First-principles data

## InAl2AsSb2 [Cm], (010) surface, 6.6 Å film
PBE results
electron affinity: 4.66 eV

## wolframite-type scandium tantalate (001), 5.2 Å thick
PBEsol results
electron affinity: 3.91 eV

## Ba2SnPbO6 [I4/m], (100) surface, 5.9 Å film
PBE0@PBE results
electron affinity: 3.65 eV

## rock salt sodium bromide (110) [#225], 10.5 Å thick
PBEsol results
electron affinity: 2.29 eV
measured: NaBr (Fm-3m): electron affinity = 0.4 eV (experimental parameter quoted from the review by Poole et al.)

## Sb2SeTe2 [#160], two-dimensional crystal, N = 3 layers
r²SCAN+D3(BJ) results
remark: doubtful
electron affinity: 4.07 eV

## HfSSe [#156], two-dimensional crystal, N = 4 layers
LDA results
remark: doubtful
electron affinity: 5.37 eV

## cesium dichloroiodide (CsICl2) [#166], (11-20) face, 6.0 Å thick
LDA results
electron affinity: 3.94 eV

## scandium nitride (ScN), thin film exposing the (001) face, ~11 Å thick, outermost Sc replaced by Al
revPBE results
electron affinity: 4.93 eV

## SrAgAs [P63/mmc], (11-20) surface, 8.9 Å film
LDA results
electron affinity: 3.68 eV

## hexagonal zinc sulfide (10-10), 13.1 Å thick
PBEsol results
electron affinity: 3.75 eV
measured: ZnS (phase not stated): electron affinity = 3.8 eV

## indium antimonide (InSb), (110) face, 4.6 Å thick
MS2 results
electron affinity: 3.78 eV
measured: electron affinity = 4.59 eV (single crystal, (110) face, photoelectric threshold minus gap)

## ZnK4P2 (11-20) [#166], 13.9 Å thick
r2SCAN results
electron affinity: 2.00 eV

## indium phosphide (InP), (110) face, 12.5 Å thick
PBE+D3(BJ) results
electron affinity: 3.87 eV
measured: electron affinity = 4.38 eV (single crystal, (110) face, photoelectric threshold minus gap)

## Zr2Hf2S5Se3, two-dimensional crystal
HSE06 results
electron affinity: 5.03 eV

## ZnCd3Se2Te2 (010) [#8], 11.1 Å thick
PBE results
electron affinity: 4.16 eV

## B3 zinc oxide (110), 4.9 Å thick
RPBE results
electron affinity: 4.15 eV
measured: ZnO (phase not stated): electron affinity = 4.1 eV (from conduction band level relative to vacuum)

## In3Ga2P3As2 [Imm2], (010) surface, 8.2 Å film
PBEsol results
electron affinity: 4.09 eV

## vacancy-ordered double perovskite rubidium hexachlorotellurate (111), 12.2 Å thick
LDA results
electron affinity: 3.83 eV

## As2Se2S, two-dimensional crystal
PBEsol results
electron affinity: 3.43 eV

## Ge5SiP6 [#8], two-dimensional crystal, N = 2 layers
PBE0@PBE results
electron affinity: 3.56 eV

## Al2GaAs3 (010) [#44], 18.1 Å thick
PBEsol results
electron affinity: 4.32 eV

## Sn3S4Se2 [C2/m], sheet, 2 layers
PBE+D3(BJ) results
electron affinity: 5.22 eV

## β-silicon carbide (110), 4.6-Å-thick slab passivated with hydrogen
PBE+D3(BJ) results
electron affinity: 2.52 eV

## GaInSe2, Zn dopant on an In site in a sheet, sublattice concentration 1/9
HSE06 results
remark: doubtful
electron affinity: 5.71 eV

## FeC2N2S2 [C2/m], sheet, 2 layers
r²SCAN+rVV10 results
electron affinity: 4.77 eV

## AlScN2 (11-20) [#156], 8.3 Å thick
r2SCAN results
electron affinity: 1.85 eV

## SnPbTe2 (110) [#123], 19.4 Å thick
PBE results
electron affinity: 3.64 eV

## Cd2SSe [P3m1], (11-20) surface, 8.6 Å film
PBE results
electron affinity: 4.30 eV

## Al2NP [P3m1], (11-20) surface, 3.5 Å film
rSCAN results
electron affinity: 3.08 eV

## hexagonal Na3P [P63/mmc], (0001) surface, 8.8 Å film
LDA results
electron affinity: 1.77 eV

## ZnMnTe2 (11-20) [#160], 8.7 Å thick
PBE results
remark: not the ground state
electron affinity: 4.27 eV

## MgZnO2 [P3m1], (11-20) surface, 8.2 Å film
r2SCAN results
electron affinity: 3.19 eV